Simulation summary

Crystal	Symmetry	Case	Functional	Remark	Result	measured
trigonal BaSr₂MgSi₂O₈	P3̄m1	-	HSE06	-	calculated smallest direct gap 6.83 eV	-
triclinic VSb₃C₈N₈H₂₀F₂₄	P1	-	r²SCAN+rVV10	-	average volume per atom 10.4 A^3/atom	-
tetragonal LiTi₂Al₃	P4/mmm	-	r2SCAN	-	mass density 3.25 g/cm³; formation energy with respect to competing phases 40 meV per atom; cohesive energy 3.96 eV per atom; density of states at the Fermi level 0.53 per eV per atom	-
orthorhombic Cu₈GeS₆	-	-	r2SCAN	-	net magnetic moment μ 0.00 μB/atom	-
Mg4RuIn8Sn3As16	I-4m2	-	HSEsol	-	ΔE_f -0.30 eV per atom	-
orthorhombic Ba₂ZnGe₃	Fmmm	-	r2SCAN	-	mass density 5.63 g/cm³; formation energy with respect to competing phases 19 meV per atom; cohesive energy 3.47 eV per atom; density of states at the Fermi level 0.47 per eV per atom	-
Y3In	P63/mmc	-	r2SCAN	-	net magnetic moment μ 0.46 μB/atom	-
rhombohedral ordered Sn₀.₉₃₇₅Si₀.₀₆₂₅S₂	R3̄m	-	r²SCANh	-	net magnetic moment μ 0.00 μB/atom	-
Li2CaAg	Pnna	-	r2SCAN	-	mass density 2.95 g/cm³; formation energy with respect to competing phases 12 meV per atom; cohesive energy 2.18 eV per atom; density of states at the Fermi level 0.44 per eV per atom	-
perovskite NdLuO₃	-	(001) surface	r2SCAN	-	surface energy per unit area 1.34 J/m²	-
monoclinic ordered In₀.₂₅Ga₀.₇₅N	Cm	-	derived from HSE06, and from the study of doping limits (r²SCAN, against HSE06's band edges)	-	energy span from the hole-doping limit to the electron-doping limit 3.21 eV	-
trigonal Sr₅Nb₄O₁₅	P3̄c1	neutral Nb vacancy (VNb), Nb-rich	r2SCAN	-	formation energy 12.75 eV	-
rhombohedral Y₂O₃	R3̄	-	HSE06	-	calculated band gap 5.72 eV	Y2O3 (Ia-3): band gap 5.8 eV
orthorhombic ordered Mg₀.₉₃₇₅Cd₀.₀₆₂₅Se₀.₅S₀.₅	Fmm2	-	r²SCANh	-	average volume per atom 24.5 A^3/atom	-
tetragonal CoIn₃	P4₂/mnm	(111) surface	RPBE	-	E_ads(H) from RPBE -0.22 eV; E_ads of OH (RPBE) -0.24 eV; H adsorption energy minus OH adsorption energy (RPBE) 0.03 eV	-
tetragonal TlAg₂AlTe₄	I4̄	neutral Te vacancy (VTe), Te-rich	r²SCAN+rVV10	-	formation energy 1.69 eV	-
orthorhombic CuAsSe	Pnma	compare: mixture	PBEsol	-	V_0 (PBEsol) 20.99 A^3/atom; PBEsol formation energy -0.104 eV per atom	CuAsSe (Pbcn): volume 21.29 Å³/atom (diffraction)
triclinic NaCu₇Ga₈O₁₆	P1	-	r2SCAN	-	calculated band gap 0.58 eV	-
C14 ZrAl2	P63/mmc	-	RPBE	−0.37 eV on another face	E_ads(H) from RPBE -0.60 eV	-
Gd2Mo2O7	I41/a	-	r²SCAN+U	-	average volume per atom 12.7 A^3/atom	-
defect chalcopyrite HgIn₂Te₄	-	-	r²SCAN+rVV10	-	average volume per atom 35.3 A^3/atom	volume 33.81 Å³/atom (diffraction)
orthorhombic La₃₂Co₂Ni₂₂Rh₈C	Fmm2	no spin	r2SCAN	-	average volume per atom 22.7 A^3/atom	-
orthorhombic Ti₃Sn₂O₁₀	Cmm2	-	HSE06	-	calculated band gap 3.40 eV	-
tetragonal BeSnP₂	I4̄2d	-	HSE06+D3	-	calculated smallest direct gap 1.63 eV; calculated fundamental gap including spin–orbit effects 1.51 eV; mass density 4.16 g/cm³; formation energy with respect to competing phases 5 meV per atom	-